Computed values

Formula, Space group, System, Theory, Remark, Result, measured
Ag2ZnSnS4, Pmn21, -, r2SCAN+rVV10, -, net spin moment 0.0 Bohr magnetons per atom, -
InAl4N5, P2_1, -, HSE06, -, calculated smallest valence-to-conduction band separation at the same k-point 4.21 eV; calculated electronic band gap Eg with SOC included 4.21 eV; D_calc 4.33 g/cc; energy relative to competing phases 33 meV per atom, "Al0.8In0.2N (alloy, P63mc): band gap = 4.24 eV (film, along c, 300 K, spectroscopic ellipsometry)"
GaAl4N5, R3m, "temperature: 300, grain: 20", "Boltzmann equation in PET-MAD, on a structure that the potential relaxed and DFT didn't", -, "average lattice thermal conductivity at room temperature for a grain size of 20 nm (BTE, machine-learning potential) 22.12 W/(m K)", -
K3NaSn4S6, Cm, -, r2SCAN+rVV10, -, net spin moment 0.0 Bohr magnetons per atom, -
Lu2BeO4, Pnma, -, a fit to the RPA's screening (on r2SCAN's bands), -, inverse screening length 1.44 Å⁻¹, -
(11-2) Ti5VC4 surface, C2/m, -, r²SCAN, -, vacuum work function 3.8 eV, -
Ba3Dy2Ag2O5Te2, I4/mmm, -, r2SCAN+rVV10, 4f moments left out, net spin moment 0.0 Bohr magnetons per atom, -
cinnabar-type mercury selenide, -, -, r2SCAN+rVV10, -, ΔEf -0.3 eV atom⁻¹, "HgSe (α, F-43m): formation enthalpy = -57.011 kJ/mol (298 K)"